Calculated properties

WTa₂S₂Se₄ (P3m1, #156) was studied in r2SCAN+D3(BJ), where its volume equals 21.3 A^3/atom.
iron cobalt gallium germanide (Fe₈Co₄GaGe₃) (P4̄3m, #215) was studied in HISS (remark: doubtful), where its volume equals 12.9 A^3/atom.
scandium zinc tin germanide (Sc₆Zn₆SnGe₂) (C2/m, #12) was studied in SevenNet-l3i5 (machine-learned potential), where its volume equals 18.1 A^3/atom.
Within r²SCAN, Sn₄Si₉C (Cm, #8) (uniaxial strain ε = -1.6% along [001]) is found to have a volume of 21.5 A^3/atom.
W₂NbGe₂Si₄ (Fmm2, #42) was studied in PET-OMAD-S (machine-learned potential), where its volume equals 14.2 A^3/atom.
Experiment gives CaCu2Si2 (I4/mmm) a volume of 16.32 Å³/atom (diffraction). calcium copper silicide (CaCu₂Si₂) (I4/mmm, #139) was studied in PET-MAD-S 1.6 (machine-learned potential), where its volume equals 16.0 A^3/atom.
Experimentally, ZnS (P63mc) has a volume of 19.81 Å³/atom (4-layer polytype, diffraction). 4H-ZnS (P63mc before relaxation) was studied in Stillinger-Weber (force field), where its volume equals 19.8 A^3/atom.
SrAgTeI (P4/nmm) was studied in PBEsol+D3(BJ), where its volume equals 28.1 A^3/atom.
GePb₈C₃ (P3m1, #156) was studied in r2SCAN+rVV10, where its volume equals 26.1 A^3/atom.
Within vdW-DF2, BaGa2Se4 (Cccm) (+2.25% biaxial strain in the (010) plane) is found to have a volume of 33.2 A^3/atom.
Sc3Co4Zn (R-3m) was studied in SevenNet-0 (machine-learned potential), where its volume equals 14.2 A^3/atom.
When Gd3SbO3 (C2/m) is measured, the volume is 19.30 Å³/atom (293 K, diffraction). Within CHGNet 0.3.0 (machine-learned potential), Gd₃SbO₃ (C2/m, #12) (remark: not the ground state) is found to have a volume of 19.6 A^3/atom.
C2H8IN (C2/m) (at 4.5 GPa) was studied in rVV10, where its volume equals 9.0 A^3/atom.
AlGa₂BP₃Sb (P3m1, #156) (biaxially strained by +0.75% in the (0001) plane) was studied in PET-MAD-S 1.6 (machine-learned potential), where its volume equals 20.2 A^3/atom.
In experiments on MgCr2O4 (Fd-3m), the volume is 10.32 Å³/atom (293 K, diffraction). magnesium chromium oxide (MgCr₂O₄) (Fd3̄m, #227) was studied in PBEsol (remark: not the ground state), where its volume equals 10.3 A^3/atom.
Within r²SCAN, TaCsAs₂O₈ (C2/m, #12) (biaxially strained by -0.5% in the (010) plane) is found to have a volume of 17.8 A^3/atom.